DFT results

## wurtzite Si0.5Ge0.5 in P63mc, hexagonal
DFT (r2SCAN) results
Hill-averaged shear modulus GH: 63.79 GPa
polycrystalline Young's modulus (Hill): 152.8 GPa
elastic stiffness coefficient c11: 179.9 GPa
elastic stiffness coefficient c12: 44.51 GPa
elastic stiffness coefficient c13: 25.93 GPa
elastic stiffness coefficient c33: 206.5 GPa

## intermetallic Ti2NbRu6Al3 in P-3m1, trigonal, (10-10)-oriented surface, 11.1 Å thin film
r²SCAN+SOC results
density of states N(E) averaged over approximately EF ± 0.2 eV: 0.419 states/eV per atom

## calcium magnesium oxide (Ca6Mg2O) in Fm-3m, cubic
DFT-PBEsol results
K0: 30 GPa

## Ag4Hg2SeSI4 in Cm, monoclinic
DFT-PBEsol results
remark: doubtful: two programs disagree under PBEsol
hole effective mass (harmonic mean over directions): 1.372 m₀

## In5AlP4Sb2 in P1, triclinic
DFT (r2SCAN) results
lattice constant a: 4.284 Å
b-axis length: 7.409 Å
c: 11.33 Å

## gallium tantalum oxide (GaTaO4) in Pna21, orthorhombic, (010)-oriented surface, 4.6 Å thin film
hybrid DFT (HSE06) results
ionization energy: 9.17 eV

## hafnium tantalum carbide (Hf2Ta2C3) in R3m, rhombohedral, neutral antisite Ta on the Hf sublattice (3-fold site), 28-atom supercell
DFT (r2SCAN) results
remark: doubtful: the average over energy may be far from the value at the Fermi level itself, and can even change the other way
density of states N(E) averaged over approximately EF ± 0.4 eV: 0.381 states/eV per atom

## Si4C in Imm2, orthorhombic, Ga substitutional on Si (site 2 of 5), 1 out of 40
GFN1-xTB (tight binding) results
density of states N(E) averaged over approximately EF ± 0.4 eV: 0.110 states/eV per atom

## iron chromium sulfide (FeCr2S4) in C2/m, monoclinic, (001)-oriented surface, 10.2 Å thin film
DFT-PBEsol results
density of states N(E) averaged over approximately EF ± 0.2 eV: 0.673 states/eV per atom
spin polarization near EF: 31.36 %
highest spin moment of any atom: 2.552 μB

## NaO2Br in P21/c, monoclinic, (010)-oriented surface, 5.7 Å thin film
DFT (r2SCAN) results
γ_surf: 0.20 J m-2

## intermetallic Rh4CoNi5 in C2/m, monoclinic, (100)-oriented surface, 12.8 Å thin film
DFT-PBEsol results
γ_surf: 2.67 J m-2

## iron germanide (Fe5Ge3) in Im-3m, cubic
DFT-PBEsol results
E_f: -0.13 eV/atom

## CaAu2Si2 in I4/mmm, (100) surface, 6.5 Å film
TM results
remark: doubtful: it includes the strain energy of another functional's geometry
γ_surf: 1.19 J m-2

## niobium gallium carbide (Nb3GaC2) in P63/mmc, hexagonal, Zr substitutional on Nb (3-fold site), 1 out of 24
optB88-vdW results
remark: doubtful: it includes the strain energy of another functional's geometry
substitution energy E_sub: -0.56 eV

## manganese rhodium telluride (MnRhTe), film, in (110) orientation,, ca. 11 Å thick, in the ordered crystal's own setting, outermost Mn sites occupied by Cd
optB88-vdW results
net magnetization: 0.75 Bohr magnetons per atom

## CdSiPAs in Cc
DFT-PBEsol results
lowest optical phonon frequency at Γ (imaginary shown as negative): 53.38 cm⁻¹

## magnesium vanadium oxide (MgVO3) in Cmcm, orthorhombic
hybrid DFT (HSE06) results
computed energy of the lowest unoccupied state relative to the highest occupied state: 4.030 eV
highest spin moment of any atom: 1.025 μB

## Al2CO in I-42d, tetragonal, (110)-oriented surface, 6.2 Å thin film
DFT (LDA) results
ionization energy: 5.49 eV

## SiP in R-3m, rhombohedral, nanosheet, 2-layer slab
HSE06+D3 results
computed VBM–CBM gap: 1.89 eV
expt.: bulk SiP (Cmc21): band gap = 1.71 eV

## Rb2CuAgHfTe4 in C222, orthorhombic
AM05 results
remark: doubtful: it includes the strain energy of another functional's geometry
E_f: -0.69 eV/atom

## intermetallic YbPb in P4/mmm, tetragonal, (101)-oriented surface, 8.3 Å thin film
DFT (r2SCAN) results
vacuum work function: 3.58 eV

## intermetallic HfAuZn4 in P6/mmm, hexagonal, neutral antisite Zn on the Hf sublattice, 36-atom supercell
DFT-PBEsol results
density of states N(E) averaged over approximately EF ± 0.4 eV: 0.325 states/eV per atom

## intermetallic Ta3VW4 in P4/mmm, tetragonal, (110)-oriented surface, 6.7 Å thin film
PET-OMAD-S (machine-learned potential) results
γ_surf: 3.08 J m-2

## hafnium iron germanide (HfFe4Ge2) in P42/mnm, tetragonal, (100)-oriented surface, 3.5 Å thin film
r²SCAN+rVV10 results
net magnetization: 1.38 Bohr magnetons per atom